Computed values

| formula | symmetry | case | theory | result | observed |
|---|---|---|---|---|---|
| triclinic C3H5N3S2 | P1 | - | r2SCAN+D4 | volume 13.9 A^3/atom | - |
| wolframite-type ScNbO4 | - | - | DFT-PBE | net spin moment 0.00 μ_B/atom | - |
| monoclinic Ba(OH)2·2H2O | Pm | - | r2SCAN+rVV10 | density 3.40 g/cm^3; energy relative to competing phases 34 meV atom⁻¹; cohesive energy of the solid 3.98 eV/atom | - |
| monoclinic CuAuCl4 | P2/c | - | r2SCAN+D4 | density 4.66 g/cm^3; energy relative to competing phases 34 meV atom⁻¹ | - |
| orthorhombic CaFe2O4 | Cmcm | - | r2SCAN+U | net spin moment 0.00 μ_B/atom | - |
| half-Heusler TaCoSn | - | - | DFT (r2SCAN) | computed direct gap E_g^dir 1.75 eV | - |
| Mn2SbN3 | Cmc21 | - | DFT (r2SCAN) | largest altermagnetic band splitting 0.36 eV; mean altermagnetic spin-splitting energy ⟨ΔE⟩ 0.046 eV; energy by which the lowest altermagnetic ordering is favored over its best non-AM competitor 3.9 meV per magnetic atom | - |
| Pa | I4/mmm | no spin | DFT (r2SCAN) | volume 24.5 A^3/atom | Pa (I4/mmm): volume = 24.94 Å³/atom (diffraction) |
| monoclinic C3H2N2Cl12 | C2 | - | r2SCAN+D4 | volume 22.3 A^3/atom | - |
| cubic Cs2PoI6 | Fm-3m | - | HSE06 with spin-orbit coupling | computed E_gap 1.51 eV | - |
| trigonal FeHfTe | P-3m1 | - | r2SCAN+rVV10 | volume 23.4 A^3/atom | - |
| rhombohedral Hf2Os3Sb2 | R3m | - | rev-vdW-DF2 | volume 18.5 A^3/atom | - |
| monoclinic K2Ag2SnSe4 | P2/c | - | DFT-PBE | volume 29.3 A^3/atom | volume = 27.74 Å³/atom (diffraction) |
| VW2P | I-42m | - | DFT (r2SCAN) | net spin moment 0.00 μ_B/atom | - |
| tetragonal KRh2Te2 | I4/mmm | - | the learned potential PET-MAD, at its own relaxed structure and not DFT's | equilibrium volume predicted by a machine-learned interatomic potential 25.28 A^3/atom; MLIP formation energy (MLIP-relaxed structures) -0.570 eV/atom; ML-potential decomposition energy (negative if stable, all structures relaxed with the same potential) 42 meV atom⁻¹ | - |
| trigonal BaHgPb | P-3m1 | - | DFT (r2SCAN) | G 13 GPa; Young's modulus E 35 GPa | - |